Computed values

We ran DFT (r2SCAN) on O4SeTe (space group Ima2) and found that its volume is 15.6 Å³/atom. Experimentally, O4SeTe (P1) has a volume of 15.14 Å³/atom (diffraction). When a (100)-oriented surface of Ag2BrCl (space group Fmm2) (11.2 Å thin film) is calculated with DFT (LDA) (remark: doubtful: it includes the strain energy of another functional's geometry), the surface energy is 0.18 J/m2. We ran rVV10 on PdPtSe2Te2 (space group P21/c) and found that its computed band gap is 0.00 eV. We ran DFT-PBEsol on a tungsten substitutional on vanadium (W_V) in L12 Rh3V (site fraction 1/8) and found that its substitution energy is 0.46 eV. We ran DFT-PBEsol on AgScSeSrTe2 (space group Cmcm) and found that its volume is 26.1 Å³/atom. We ran DFT (LDA) on a (100)-oriented surface of FeS2Tl (space group C2/m) (10.1 Å thin film) (remark: not the ground state; doubtful) and found that its work function is 4.16 eV. When a neutral vacant niobium site (Va_Nb) (next to 4 C and 1 N) in CNNbTi (space group P-6m2) (36-atom supercell, referenced to the pure elements) is calculated with hybrid DFT (HSE06) (remark: doubtful: it includes the strain energy of another functional's geometry), the formation energy is 4.44 eV. When a (100)-oriented surface of HfSbTe (space group Immm) (7.7 Å thin film) is calculated with TM, the density of states within about 0.2 eV of the Fermi level is 0.490 states/eV per atom.